Calculations on HfPt2NiSi4 (space group Pm) with LDA (remark: doubtful: it includes the strain energy of another functional's geometry) yield a formation energy from the elements of -0.55 eV atom⁻¹.

With PBE, we obtain for Li2YB2C (space group I4/mmm, #139) (in the YNi2B2C lattice) a density of states within about 0.2 eV of the Fermi energy of 0.290 states/eV per atom.

Calculations on a two-dimensional crystal of TiSeTe with PET-OMAD-S (machine-learned potential) yield a wavenumber of the lowest-lying optical phonon at the Brillouin zone centre (negative if imaginary) of 61.54 cm⁻¹.

Calculations on AlLiPF (space group P6_3mc, #186) with PBEsol yield a mean atomic volume of 13.3 Å³/atom.

With PET-OMat-S (machine-learned potential), we obtain for Ga8P5As2Sb (space group R3m) (remark: without LO-TO splitting) an ω_max(Γ) of 361 cm⁻¹.

Calculations on ZrPCl (space group P-4m2, #115) (under 2 GPa) with PBEsol yield a volume change of -2.196 %.

With PBE, we obtain for a two-dimensional crystal of Ge2SSe a valence band maximum below the vacuum level of 4.74 eV.

With PET-OMat-S (machine-learned potential), we obtain for tantalum niobium molybdenum phosphide (Ta2NbMoP4) (space group Pm, #6) a formation energy from the elements of -0.75 eV atom⁻¹.

With RPBE, we obtain for scandium indium nitride (Sc5InN6) (space group P2/m, #10) a CBM effective mass of 0.30 m_0.

Calculations on Li2FCl (space group P4/mmm, #123) with PET-MAD-S 1.6 (machine-learned potential) yield a mean atomic volume of 12.9 Å³/atom.

With PBEsol, we obtain for Hg2PCl (space group P3m1) (on the lattice of Cd2PCl) (remark: without LO-TO splitting) an ω_max(Γ) of 298 cm⁻¹.

With PBEsol, we obtain for lead aluminum niobium oxide (Pb2AlNbO6) (space group P4/mmm, #123) (remark: doubtful) a CBM effective mass of 0.41 m_0.

Calculations on YInGa4N6 (space group Cm) (+1.2% biaxial strain in the (010) plane) with PET-MAD-S 1.6+D3(BJ) (machine-learned potential) yield a mean atomic volume of 13.0 Å³/atom.

Calculations on theta-Al2O3 (space group C2/m, #12) (+1.12% shear, axes [001] and [010]) with vdW-DF2 yield a strain energy per atom of 0.215 meV atom⁻¹ and a shearing stress of 0.604 GPa.

Calculations on scandium tantalum carbide (ScTaC2) (space group R-3m, #166) with PBE yield a density of states within about 0.2 eV of the Fermi energy of 0.146 states/eV per atom, a polycrystalline shear modulus in the Voigt-Reuss-Hill approximation of 178.9 GPa, a Young's modulus (Voigt–Reuss–Hill average) of 429.1 GPa, a stiffness matrix element C11 of 486.9 GPa, a stiffness matrix element C12 of 116.3 GPa and a stiffness matrix element C13 of 121.9 GPa.

With SevenNet-l3i5 (machine-learned potential), we obtain for strontium iridium oxide (Sr2IrO4) (space group I4/mmm, #139) a mean atomic volume of 14.3 Å³/atom. Experiment gives Sr2IrO4 (I41/acd) a volume of 13.89 Å³/atom (diffraction).

Calculations on intermetallic FeCo2PdNi4 (space group P-4m2, #115) with r2SCAN+rVV10 yield a density of states within about 0.2 eV of the Fermi energy of 0.761 states/eV per atom, a spin polarisation in the vicinity of the Fermi level of -63.35 % and a highest spin magnetic moment among all atomic sites of 2.972 Bohr magnetons.

Calculations on WMoS3Se (space group P3m1) (-0.5% biaxial strain in the (0001) plane) with PBE+D3(BJ) yield a strain energy per atom of 0.761 meV atom⁻¹ and a ⟨σ_∥⟩ (tension positive) of -1.388 GPa.

Calculations on sodium lanthanum titanium oxide (NaLaTi2O6) (space group P4/mmm, #123) with PBE (remark: without LO-TO splitting) yield an ω_max(Γ) of 749 cm⁻¹.

Calculations on Al2MgSiO6 (space group P-3m1, #164) (biaxially strained by +3% in the (0001) plane) with LDA (VWN) yield a theoretical smallest valence-to-conduction band gap at the same k-point of 0.735 eV.

With PBEsol, we obtain for intermetallic RhCo11 (space group Pmm2, #25) (under 10 GPa) a lattice constant a of 2.462 angstrom, a b-axis length of 11.82 angstrom, a c-axis lattice parameter of 4.238 angstrom, a ρ_calc of 10.11 g cm⁻³, an average nearest-neighbor distance ⟨d_NN⟩ of 2.399 angstrom and a shortest Co–neighbor distance in the first coordination shell of 2.380 angstrom.

With SevenNet-0 (machine-learned potential), we obtain for paraelectric NbLiO3 a bulk modulus B of 127 GPa. Experiment gives NbLiO3 (R3c) a bulk modulus of 112 GPa.

Calculations on intermetallic Al2Cu (space group P-3m1, #164) (biaxially strained by -2% in the (0001) plane) with LDA yield a wavenumber of the lowest-lying optical phonon at the Brillouin zone centre (negative if imaginary) of 158.6 cm⁻¹.

With PBE, we obtain for a two-dimensional crystal of manganese bromide (MnBr2) an electron affinity (EA) of 4.45 eV.

Calculations on intermetallic SrAg2 (space group Fd-3m, #227) with PBE yield a ρ_calc of 6.714 g cm⁻³, an average nearest-neighbor distance ⟨d_NN⟩ of 3.154 angstrom, a lattice constant a of 8.435 angstrom and an average distance from the Sr site to its 16 nearest neighbors of 3.536 angstrom.

Calculations on sodium magnesium zinc arsenide (Na2MgZnAs2) (space group P-4m2, #115) (biaxially strained by +2% in the (001) plane) with HSE06@PBE yield a theoretical smallest valence-to-conduction band gap at the same k-point of 1.251 eV.

With PBEsol, we obtain for ytterbium carbide (YbC6) (space group P6_3/mmc, #194) (biaxially strained by -2.25% in the (0001) plane, cell otherwise fixed) a density of states within about 0.4 eV of the Fermi energy of 0.320 states/eV per atom, a strain energy per atom of 28.81 meV atom⁻¹ and a ⟨σ_∥⟩ (tension positive) of -21.38 GPa.

Calculations on tantalum niobium nitride (TaNbN2) (space group P-6m2, #187) with MS2 yield a density of states at the Fermi energy of 0.175 states/eV per atom and a ⟨v_F⟩ of 4.567 10⁵ m/s.

With MACE-MPA-0 (machine-learned potential), we obtain for Pb5SeTe4 (space group R-3m, #166) (-1.5% axial strain in the [11-20] direction) a strain energy per atom of 1.012 meV atom⁻¹ and a longitudinal stress in uniaxial tension (+) or compression (−) of -0.627 GPa.

With MACE-MPA-0 (machine-learned potential), we obtain for Ti4GeSi (space group P-6m2, #187) a stiffness matrix element C44 of 70.59 GPa.

Calculations on molybdenum manganese silicide (MoMn2Si) (space group Fm-3m, #225) with PET-OMat-S (machine-learned potential) yield a bulk modulus B of 264 GPa.

With PBE, we obtain for Cd3SSe2 (space group I-4m2, #119) a stiffness matrix element C33 of 59.79 GPa, a stiffness matrix element C44 of 22.37 GPa, a Poisson's ratio from the Hill-averaged bulk and shear moduli of 0.352, a longitudinal wave velocity of the polycrystalline aggregate of 3.683 km/s, a polycrystalline shear wave velocity of 1.759 km/s and a Θ_D (elastic) of 192.3 K.